1. InSbTe2 (Imma): DFT (r2SCAN) density 6.528 g/cm³, mean distance to the nearest neighbour 3.136 Å, lattice constant a 8.881 Å, lattice constant b 12.65 Å, lattice constant c 8.910 Å
2. AlCl3 (R-3): SOGGA calculated smallest direct gap 5.386 eV
3. V2Co3Pd (C2), on the lattice of V2Co3Ni: DFT-PBEsol density of states within about 0.2 eV of the Fermi level 1.243 states/eV per atom, spin polarisation near the Fermi level -26.60 %, largest spin moment on one atom 0.625 μB
4. WIrNi2 (I4/mmm), at the lattice parameters of WCoNi2: DFT (r2SCAN) net moment 0.00 μB per atom
5. Hf3Fe4Sn (R-3m): rVV10 energy of formation -0.28 eV per atom
6. Fe5Si (P-62m): PET-OMat-S (machine-learned potential) volume 10.7 Å³ per atom
7. CoTaMo4 (Cmmm): PET-OMat-S (machine-learned potential) lowest optical phonon at the zone centre (negative if imaginary) 137.4 cm⁻¹
8. YGaN2 (P-3m1): hybrid DFT (HSE06) calculated band gap 1.32 eV
9. Bi2SbGaS6 (R3m), at 3 GPa: rVV10 volume 23.0 Å³ per atom
10. CoAsO4 (P2/m): hybrid DFT (HSE06) calculated band gap 4.19 eV
11. MnZnGa4O8 (F-43m): MACE-MPA-0 (machine-learned potential) volume 11.1 Å³ per atom
12. titanium(II) selenide (TiSe) (Pnma), -1.2% biaxial strain parallel to (001): GAM reflectance at 589 nm 46.91 %, refractive index at 589 nm 2.914, extinction coefficient at 589 nm 2.576, refractive index at 193 nm 1.471, extinction coefficient at 193 nm 2.344
13. lead(II) tellurite (PbTeO3) (P21/c): MS2 (remark: doubtful: it includes the strain energy of another functional's geometry) energy of formation -1.23 eV per atom
14. Rb2Ag2ZrSe4 (C222): LAK calculated smallest direct gap 2.575 eV
15. Nb2VPt (P42/mmc), alternating spin-up and spin-down (110) planes: DFT-PBEsol volume 15.9 Å³ per atom
16. ZnCd3SeTe3 (Amm2): hybrid DFT (HSE06) volume 32.0 Å³ per atom
17. C8H10N2O6 (P1): rVV10 (remark: doubtful) mean electron mass 4.93 electron masses
18. GaAl2BSb4 (Imm2): DFT-PBEsol volume 25.8 Å³ per atom
19. Na2MnF6 (P-31m), alternating spin-up and spin-down (11-20) planes: hybrid DFT (HSE06) net moment 0.00 μB per atom
20. potassium antimony hexafluoride (KSbF6) (Fm-3m), uniaxial strain ε = +1% along [001]: DFT (r2SCAN) energy relative to the unstrained cell 0.021 meV/atom, uniaxial stress, positive in tension 0.441 GPa
21. KRuO3 (P21/m): DFT-PBEsol energy of formation -1.24 eV per atom
22. Cs3K2AuSb2 (R-3m): hybrid DFT (HSE06) calculated smallest direct gap 1.926 eV
23. Sr2Li2TiSe5 (C2/m): DFT (r2SCAN) hole mass (harmonic mean over directions) 0.529 m_e
24. Cu3VS4 (I-42m): PET-OMAD-S (machine-learned potential) (remark: without LO-TO splitting) top optical phonon 432 cm⁻¹
25. NiNb2O6 (P42/mnm): DFT (r2SCAN) energy of formation -2.52 eV per atom
26. Ta2MnPd9 (I4/mmm), uniaxial strain ε = -1.2% along [100]: DFT (r2SCAN) (remark: not the ground state) calculated band gap 0.00 eV
27. Nb4TiC3 (P63/mmc), at 8 GPa: DFT (r2SCAN) lattice constant a 3.098 Å, lattice constant c 24.73 Å, density 7.358 g/cm³, mean distance to the nearest neighbour 2.279 Å, shortest distance from Nb to its first shell of neighbours 2.154 Å, longest distance from Nb to its first shell of neighbours 2.222 Å
28. InPbTe2 (P4/mmm): DFT (LDA) density of states within about 0.2 eV of the Fermi level 0.428 states/eV per atom
29. cubic antiperovskite Ca3GeO: hybrid DFT (HSE06) calculated band gap 0.55 eV [expt.: Ca3GeO (Imma): optical gap 0.8 eV (from a Tauc plot for a direct gap, at room temperature, by diffuse reflectance, on a pressed powder)]
30. Cu8Sn (I4/mmm): PET-OMat-S (machine-learned potential) energy of formation 0.02 eV per atom
31. SrMn2O8 (P-3m1): DD-RSH-CAM calculated band gap 4.76 eV
32. Ni5AgCu4Bi2 (Cm): hybrid DFT (HSE06) energy of formation 0.14 eV per atom